Calculated properties

Crystal	Case	Method	Ionization energy [eV]	experiment
delta-GaSe	ultrathin sheet, 2 layers	HSE06@PBE	5.9	GaSe (P-6m2): ionisation energy 5.4 eV (ultraviolet photoemission in ultrahigh vacuum)